DFT results

Ga3SbSe2Br2 (space group Imm2) by derived from a calculation of effective masses (r2SCAN on HSE06+D3's structure, without spin-orbit coupling) → average intralayer effective mass of electrons at the r²SCAN level 0.24 m_e
Pb2K2Se3 (space group R3, rhombohedral) by PBEsol, on the structure from r2SCAN → ε∞ (PBEsol) 7.54
Al2Lu2SrO7 (space group Ima2, orthorhombic) by r2SCAN (remark: without LO-TO splitting) → top zone-centre optical mode 829 1/cm
UO2Br2 (space group Cmmm, orthorhombic) by r2SCAN+rVV10 → E_f -2.29 eV atom⁻¹ [experimental value: UO2Br2 (phase not stated): formation enthalpy = -276.6 kcal/mol, or -2.399 eV/atom (298 K)]
CrAuS4 (space group P2/m, monoclinic) by HSE06 → calculated band-gap energy 0.87 eV
Nb4Re3Sn (space group Im-3m) by r2SCAN → net magnetization 0.00 μ_B/atom
Pd15P2 (space group R-3, rhombohedral) by r2SCAN → volume 14.9 Å3/atom [experimental value: volume = 14.65 Å³/atom (diffraction)]
Zr2Rb2O5 (space group C2/m, monoclinic) by r2SCAN → largest principal effective mass of holes 34.96 m_e, splitting between the top two valence bands at the VBM 0.16 eV, minimum CB to CB+1 separation ΔE_min around the CBM 0.68 eV, minimum energy spacing between the highest and second-highest valence bands near the band edge 0.06 eV